Simulation summary

α-quartz GeO2 / DFT-PBE / theoretical energy band gap: 3.43 eV; vs measured: band gap 6.6 eV (hexagonal, quartz type)
ordered TiSi0.5Ge1.5 [C2, No. 5], +0.5% uniaxial deformation along [001] / DFT-r2SCAN / theoretical energy band gap: 0.00 eV
CdSnO2 [Aem2, No. 39], in the unit cell of SnGeO2 / HSE06@PBE / theoretical energy band gap: 1.31 eV
Sc2ZnO4 [Fd-3m, No. 227], (001) in-plane biaxial strain of -1% / B3LYP / theoretical energy band gap: 5.22 eV
cubic WO3, (001) in-plane biaxial strain of -1% / PBE0@PBE / theoretical energy band gap: 2.80 eV; vs measured: unstrained WO3 (monoclinic, P21/c): band gap 2.8 eV
ordered Si0.5Ge0.5 [R3m, No. 160], +1% biaxial strain in (0001), no Poisson relaxation / PBE0 (remark: doubtful: the k-points may have missed a band edge, or a crossing of bands) / theoretical energy band gap: 1.67 eV; vs measured: Si0.5Ge0.5 (alloy, amorphous): optical gap 1.45 eV (film, hydrogenated a-Si,Ge:H, about 50 at.% Ge, glow discharge, Tauc plot)
orthorhombic tridymite (SiO2) [C222_1, No. 20] / HSE06@PBE / theoretical energy band gap: 7.41 eV; vs measured: SiO2 (quartz, P3121): band gap 9.0 eV (approximate)
AgCu2Al [F-43m] / revPBE / theoretical energy band gap: 0.00 eV
kyanite (Al2SiO5) / HSE06@PBE / theoretical energy band gap: 7.74 eV; vs measured: band gap 9.4 eV (kyanite, 300 K, normal-incidence specular reflectance)
GaAlN2 [P3m1], P3m1 order with 17% unlike pairs / mBJ / theoretical energy band gap: 3.66 eV
ZnSnSe2, two-dimensional crystal / SCAN / theoretical energy band gap: 1.61 eV
TiGa [P4/nmm], on the lattice of TiAl / DFT-PBEsol / theoretical energy band gap: 0.00 eV
tetragonal RuSrO3 [I4/mcm, No. 140], +1.5% biaxial strain in (110), no Poisson relaxation / DFT-PBEsol / theoretical energy band gap: 0.00 eV; vs measured: unstrained RuSrO3 (Pnma): band gap 0 eV (a metal, no gap)
MoS2, two-dimensional crystal / HSE06@PBE / theoretical energy band gap: 2.32 eV
GaBS2 [P-6m2] / HSE06@PBE / theoretical energy band gap: 2.09 eV
TaSbO5 [I4mm, No. 107], under 9 GPa / DFT-PBE / theoretical energy band gap: 2.13 eV
rorisite (CaFCl) [P4/nmm, No. 129], under 5 GPa / GW (G0W0@PBE) / theoretical energy band gap: 8.80 eV
Sn3C2Ge [P3m1] / AM05 / theoretical energy band gap: 0.00 eV
IrCs2Cl6 [Fm-3m, No. 225] / WC / theoretical energy band gap: 0.00 eV
Sr2CaMoO6 [Fm-3m] / HSE06@PBE / theoretical energy band gap: 3.91 eV; vs measured: Sr2CaMoO6 (P21/c): band gap 2.7 eV (powder, diffuse reflectance)
CdY2Se4 [P3m1, No. 156], under 1.5 GPa / DFT-PBE / theoretical energy band gap: 0.35 eV
B2 ZrRu [Pm-3m], at 6 GPa / DFT-PBE / theoretical energy band gap: 0.00 eV
AlBN2 [P-4m2], +2% biaxial strain in the (100) plane, other dimensions held / DFT-PBE / theoretical energy band gap: 2.97 eV
VTaO5 [Cmcm, No. 63], under 6 GPa / DFT (LDA) / theoretical energy band gap: 1.21 eV
Mo2TaN3 [P6_3/mmc, No. 194] / DFT-r2SCAN / theoretical energy band gap: 0.00 eV
ordered Sn0.5Ge0.25Si0.25O2 [Cmm2, No. 35], +2% biaxial strain in (001), no Poisson relaxation / DFT-PBE / theoretical energy band gap: 0.86 eV
ordered In0.5Ga0.5Bi [P-4m2, No. 115], in the unit cell of InGaSb2 / PBE+SOC / theoretical energy band gap: 0.00 eV
In2B4N3Sb3 [P3m1] / DFT (LDA) / theoretical energy band gap: 0.00 eV
ordered W0.5Mo0.5S1.5Se0.5 [P3m1, No. 156], -1.5% biaxial strain in (0001), no Poisson relaxation / DFT (LDA) / theoretical energy band gap: 0.66 eV
ordered Zr0.5Ti0.5O2 [P-4m2, No. 115] / DFT-PBE / theoretical energy band gap: 2.36 eV; vs measured: Zr0.5Ti0.5O2 (alloy, Pbcn): band gap 3.65 eV (diffuse reflectance at room temperature)
orthorhombic-I HfO2 [Pbca] / DFT-PBEsol / theoretical energy band gap: 3.93 eV; vs measured: HfO2 (phase not stated): band gap 5.6 eV (approximate, gate dielectric)
B2 OsHf / WC / theoretical energy band gap: 0.00 eV